Calculated properties

LDA predicts that the point defect Se(Te)^0 (site 5 of 5) in a sheet of In2Ga4Te5Se (cell size N_atoms = 36) has a calculated widest gap near the Fermi level of 1.385 eV and a calculated gap between filled and empty levels of 1.385 eV. HSE06 gives the point defect Bi(Mn) in Ca2MnO3 in P-3m1 (sublattice concentration 1/4) a calculated widest gap near the Fermi level of 1.750 eV, a calculated gap between filled and empty levels of 0.771 eV and a largest spin moment on one atom of 4.568 μB. r2SCAN gives Ni substituting for Li in Li2CuAsS4 in I-42m (1 in 8) a calculated widest gap near the Fermi level of 0.223 eV. HSE06 gives the point defect Ba(Sr) in ordered Sr0.25Ca0.75O in Pm-3m (sublattice concentration 1/8) a calculated widest gap near the Fermi level of 4.571 eV and a calculated gap between filled and empty levels of 4.571 eV. HSE06 predicts that CdHg3ZnTe5 in R3m has a calculated widest gap near the Fermi level of 0.410 eV and a calculated gap between filled and empty levels of 0.410 eV. DD-RSH-CAM gives Mg2C3 in C2/m a calculated widest gap near the Fermi level of 2.611 eV and a calculated gap between filled and empty levels of 2.611 eV. r2SCAN gives wurtzite BP a calculated widest gap near the Fermi level of 1.194 eV and a calculated gap between filled and empty levels of 1.194 eV. As measured, BP (adamantine, F-43m) has a band gap of 2.0 eV (300 K). HSE06 gives the point defect Cl(S) (site 1 of 3) in Zn8S3Se4Te in Pm (sublattice concentration 1/6) a calculated widest gap near the Fermi level of 1.764 eV and a calculated gap between filled and empty levels of 0.000 eV. HSE06 gives PbGeP2O8 in C2/c a calculated widest gap near the Fermi level of 5.891 eV and a calculated gap between filled and empty levels of 5.891 eV. PBEsol gives the point defect He(i)^0 in MgTe in Imm2 (32-atom simulation cell, +0.5% equibiaxial strain parallel to (110)) a calculated widest gap near the Fermi level of 2.319 eV and a calculated gap between filled and empty levels of 2.319 eV. Measurements on undoped MgTe (F-43m) find a band gap of 3.67 eV (2 K). r2SCAN gives Li substituting for Zn in ZnTa2N4 in I41/amd (1 in 4) a calculated widest gap near the Fermi level of 0.577 eV and a calculated gap between filled and empty levels of 0.000 eV. HSE06 predicts that ordered Ge0.9Si0.1 in I-4 has a calculated widest gap near the Fermi level of 0.902 eV and a calculated gap between filled and empty levels of 0.902 eV. HSE06 predicts that a neutral Se vacancy in Cd6SSe2Te3 in C222 (24-atom cell) has a calculated widest gap near the Fermi level of 1.530 eV and a calculated gap between filled and empty levels of 1.530 eV. LDA predicts that the point defect Cu(Si) in orthorhombic SiS2 (sublattice concentration 1/12) has a calculated widest gap near the Fermi level of 2.149 eV and a calculated gap between filled and empty levels of 0.051 eV. PBEsol predicts that the point defect Se(S)^0 (site 1 of 2) in Cd2Zn2S3Se in Amm2 (cell size N_atoms = 32) has a calculated widest gap near the Fermi level of 0.986 eV and a calculated gap between filled and empty levels of 0.986 eV. HSE06 gives the point defect Zn(Li) (site 3 of 3) in Li3TaO4 in P2/c (sublattice concentration 1/12) a calculated widest gap near the Fermi level of 4.684 eV, a calculated gap between filled and empty levels of 0.262 eV, a net spin moment of the cell of 1 μB and a largest spin moment on one atom of 0.224 μB. Measurements on undoped Li3TaO4 (alloy, Fm-3m) find a band gap of 4.65 eV. r2SCAN-L gives pyrochlore La2Zr2O7 a calculated widest gap near the Fermi level of 4.258 eV and a calculated gap between filled and empty levels of 4.258 eV. CAM-B3LYP gives Ge substituting for Sn in HgSnAs2 in I-42d (1 in 8) (remark: doubtful) a calculated widest gap near the Fermi level of 1.049 eV and a calculated gap between filled and empty levels of 1.049 eV. GW (G0W0@HSE06) predicts that the point defect Ag(Al) (site 1 of 3) in Al4CO4 in Cmc21 (sublattice concentration 1/24) (remark: doubtful) has a calculated widest gap near the Fermi level of 2.877 eV. HISS predicts that a neutral Si-on-Ge antisite (site 2 of 2) in Sn2GeSi5 in P3m1 (64-atom cell) has a calculated widest gap near the Fermi level of 0.433 eV and a calculated gap between filled and empty levels of 0.433 eV. HSE06 predicts that the point defect Bi(Te) in Cu2HgGeS3Te in Cm (sublattice concentration 1/4) has a calculated widest gap near the Fermi level of 0.299 eV. revM06 gives the point defect Sn(Nb) in Cs2AgNbSe4 in Fddd (sublattice concentration 1/4) (remark: doubtful: the run may have ended in a false, metastable or unconverged electronic or spin state) a calculated widest gap near the Fermi level of 2.956 eV, a calculated gap between filled and empty levels of 0.000 eV and a largest spin moment on one atom of 0.130 μB. HSE06 predicts that the point defect Zn(Al) (15-fold site) in Fe3Al2Si3 in P-1 (sublattice concentration 1/8) has a calculated widest gap near the Fermi level of 0.715 eV and a calculated gap between filled and empty levels of 0.000 eV. As measured, undoped Fe3Al2Si3 (P-1) has a band gap of 0.18 eV (polycrystal, Arrhenius plot of resistivity). M06 gives double perovskite Sr2CoNbO6 in Fm-3m a calculated widest gap near the Fermi level of 4.399 eV and a calculated gap between filled and empty levels of 4.399 eV. LDA gives Ga2GeS in I-42d a calculated widest gap near the Fermi level of 0.650 eV and a calculated gap between filled and empty levels of 0.650 eV. HSE06+D3(BJ) gives AlBr4 in P-1 a calculated widest gap near the Fermi level of 3.502 eV and a calculated gap between filled and empty levels of 3.502 eV. RS-DDH gives the point defect Va(Cu)^0 in LiCuAl2Se4 in I-42m (cell size N_atoms = 32) a calculated widest gap near the Fermi level of 2.310 eV, a calculated gap between filled and empty levels of 0.000 eV and a largest spin moment on one atom of 0.172 μB. HSE06 gives Ag2HgSiSe3Te in Cm a calculated widest gap near the Fermi level of 0.813 eV and a calculated gap between filled and empty levels of 0.813 eV. r2SCAN+D3(BJ)-ATM predicts that the point defect Bi(Ca) in monoclinic CaGe2O5 (sublattice concentration 1/4) has a calculated widest gap near the Fermi level of 3.538 eV and a calculated gap between filled and empty levels of 0.000 eV. HSE06 gives In substituting for Tl in TlGaO2 in Ima2 (1 in 8) a calculated widest gap near the Fermi level of 2.539 eV and a calculated gap between filled and empty levels of 2.539 eV. r2SCAN+D4 predicts that the point defect F(i)^0 in In5GaP3As3 in Cm (cell size N_atoms = 36) has a calculated widest gap near the Fermi level of 0.705 eV and a calculated gap between filled and empty levels of 0.000 eV. HSE06+D3(BJ) predicts that Sb2S3 in P21/c has a calculated widest gap near the Fermi level of 2.292 eV and a calculated gap between filled and empty levels of 2.292 eV. In the lab, Sb2S3 (Pnma) shows a band gap of 1.7 eV (0 K).